Computed values

When unstrained ZrGeO4 (I41/a) is measured, the highest zone-centre phonon is 802 cm⁻¹ (powder, Raman spectroscopy). Within PET-MAD-S 1.6 (machine-learned potential), ZrGeO4 (I41/a) (-0.75% equibiaxial strain in (001)) (remark: without LO-TO splitting) is found to have a highest zone-center phonon of 798 cm⁻¹.
AuNi2Pt3 (P4/mmm) was studied in LDA (remark: doubtful), where its formation energy equals 0.0 eV per atom.
Within r2SCAN+D3(BJ), LiInO2 (I-42d) is found to have a hole mass (harmonic mean over directions) of 0.916 m_e.
Within PET-MAD-S 1.6 (machine-learned potential), PbMgSSe (P4/mmm) is found to have a shear modulus (Hill average) of 33.03 GPa, a Young's modulus (Hill average) of 83.76 GPa, an elastic constant C11 of 95.63 GPa, an elastic constant C12 of 49.52 GPa, an elastic constant C13 of 28.52 GPa and an elastic constant C33 of 137.9 GPa.
MoV2TaO6 (R3) (external pressure of 7.5 GPa) was studied in r²SCAN (remark: doubtful), where its change in volume equals -3.655 %.
MgCdO2 (R-3m) was studied in revM06, where its theoretical band gap equals 4.9 eV.
AlGa2InP4 (P-4m2) (+1% equibiaxial strain in (001)) was studied in PBEsol, where its volume equals 22 Å³ per atom.
Within PET-OMat-S (machine-learned potential), Pt2SrB2N (I4/mmm) (external pressure of 5 GPa) (remark: without LO-TO splitting) is found to have a highest zone-center phonon of 1299 cm⁻¹.